Crystal & Space group & Case & Functional & Result & measured \\
\hline
ordered Ge$_{0.75}$Si$_{0.25}$ & Cm & - & r2SCAN & lattice constant a 14.70 Å; lattice constant b 3.943 Å; lattice constant c 9.440 Å & - \\
vacancy-ordered double perovskite Cs2SnCl6 & Fm-3m & Cr substituting for Sn, 1 in 4 & r2SCAN & lattice constant a 10.43 Å; mean distance from the doped site to its 6 nearest neighbours 2.307 Å; change in volume per atom -1.548 % & - \\
GeBi$_{2}$Se$_{2}$Te$_{2}$ & - & two-dimensional (2D) nanosheet & PBE & lattice constant a 4.222 Å; height between the outermost atoms 10.95 Å & - \\
TiHfC & R3m & under +0.5% of biaxial strain in the (0001) plane & PBE & lattice constant a 3.215 Å; lattice constant c 15.02 Å & - \\
Pd$_{2}$ThSi$_{2}$ & - & slab model of the (100) surface, about 10 Å thick & PBEsol & lattice constant a 4.182 Å; lattice constant b 9.982 Å; mean distance to the nearest neighbour 2.542 Å; height between the outermost atoms 8.559 Å & - \\
ordered Ta$_{0.5}$Nb$_{0.5}$VO$_{5}$ & Pm & nitrogen-on-oxygen substitution (site 10 of 10), 5% N & r2SCAN & lattice constant a 3.947 Å; lattice constant b 3.737 Å; lattice constant c 12.38 Å; mean distance from the doped site to its nearest neighbour 1.668 Å; change in volume per atom 0.207 % & - \\
MnCsI$_{3}$ & P6$_{3}$/mmc & - & PBE & lattice constant a 8.376 Å; lattice constant c 6.964 Å & a = 8.19, c = 6.958 Å (diffraction) \\
beta-Y2Si2O7 & C2/m & Ga substituting for Si, 16.7% Ga & PBE & lattice constant a 6.888 Å; lattice constant b 9.190 Å; lattice constant c 4.861 Å; mean distance from the doped site to its 4 nearest neighbours 1.837 Å; change in volume per atom 2.509 % & - \\
NbTa$_{5}$N$_{6}$ & Cm & ruthenium-on-tantalum substitution (site 4 of 4), 1 in 10 & PBEsol & lattice constant a 10.39 Å; lattice constant b 5.785 Å; lattice constant c 5.202 Å; mean distance from the doped site to its 6 nearest neighbours 2.289 Å; change in volume per atom 0.595 % & - \\
B$_{4}$N$_{3}$P & Cm & silicon-on-nitrogen substitution (site 2 of 3), 1 in 12 & PBE & lattice constant a 9.262 Å; lattice constant b 2.741 Å; lattice constant c 4.927 Å; mean distance from the doped site to its 4 nearest neighbours 1.912 Å; change in volume per atom 4.883 % & - \\
ordered Si$_{2.5}$Ge$_{0.5}$N$_{4}$ & Pm & - & PBEsol & lattice constant a 7.700 Å; lattice constant b 2.948 Å; lattice constant c 7.729 Å & - \\
PbGe & F-43m & Al substituting for Pb, 12.5% Al & PBEsol & lattice constant a 6.226 Å; mean distance from the doped site to its 4 nearest neighbours 2.528 Å; change in volume per atom -3.906 % & - \\
Co$_{3}$IrSi$_{4}$ & R3 & germanium-on-silicon substitution (next to 6 Co, 1 Ir and 6 Si), 6.25% Ge & r2SCAN & lattice constant a 6.349 Å; lattice constant c 7.827 Å; mean distance from the doped site to its 13 nearest neighbours 2.620 Å; change in volume per atom 0.729 % & - \\
Al$_{5}$GaAs$_{4}$Sb$_{2}$ & P1 & germanium-on-aluminum substitution (site 3 of 5), 1 in 10 & PBEsol & lattice constant a 4.154 Å; lattice constant b 7.181 Å; lattice constant c 10.92 Å; mean distance from the doped site to its 4 nearest neighbours 2.558 Å; change in volume per atom 0.956 % & - \\
Si$_{3}$CGe$_{2}$ & I$\bar{4}$m2 & boron-on-carbon substitution, 1 in 5 & PBEsol & lattice constant a 3.607 Å; lattice constant c 15.81 Å; mean distance from the doped site to its 4 nearest neighbours 2.127 Å; change in volume per atom 1.096 % & - \\
ordered Sn$_{0.2}$Ge$_{0.8}$S$_{0.2}$Te$_{0.8}$ & Cm & - & rVV10 & lattice constant a 7.358 Å; lattice constant b 4.254 Å; lattice constant c 18.55 Å & - \\
ordered In$_{0.5}$Ga$_{0.5}$Se$_{0.5}$Te$_{0.5}$ & R3m & - & r²SCAN+D3(BJ) & lattice constant a 4.035 Å; lattice constant c 25.33 Å & - \\
beta-AlGaO$_{3}$ & - & - & PBEsol & lattice constant a 12.11 Å; lattice constant b 2.997 Å; lattice constant c 5.714 Å & - \\
ordered Sc$_{0.5}$In$_{0.25}$Ga$_{0.25}$N & Pmm2 & oxygen-on-nitrogen substitution (site 1 of 4), 1 in 16 & PBE & lattice constant a 3.265 Å; lattice constant b 4.533 Å; lattice constant c 6.467 Å; mean distance from the doped site to its 6 nearest neighbours 2.429 Å; change in volume per atom 3.657 % & - \\
ZnTiIr2 & Fm-3m & W substituting for Ti, 25% W & PBE & lattice constant a 6.152 Å; mean distance from the doped site to its 8 nearest neighbours 2.662 Å; change in volume per atom 1.268 % & - \\
ordered Cd$_{0.75}$Hg$_{0.25}$S$_{0.75}$Se$_{0.25}$ & P3m1 & aluminum-on-cadmium substitution (site 2 of 3), 1 in 12 & PBE & lattice constant a 4.247 Å; lattice constant c 13.89 Å; mean distance from the doped site to its 4 nearest neighbours 2.334 Å; change in volume per atom -0.372 % & - \\
ferroelectric TaLiO$_{3}$ & - & hafnium-on-tantalum substitution, 25% Hf & PBE & lattice constant a 5.215 Å; lattice constant c 14.11 Å; mean distance from the doped site to its 6 nearest neighbours 2.080 Å; change in volume per atom 2.205 % & - \\
hexagonal TaB$_{2}$ & - & - & r2SCAN & lattice constant a 3.092 Å; lattice constant c 3.313 Å & a = 3.078 Å (hexagonal) \\
Sc$_{2}$H$_{3}$F$_{3}$ & R32 & - & PBE & lattice constant a 5.621 Å; lattice constant c 13.80 Å & - \\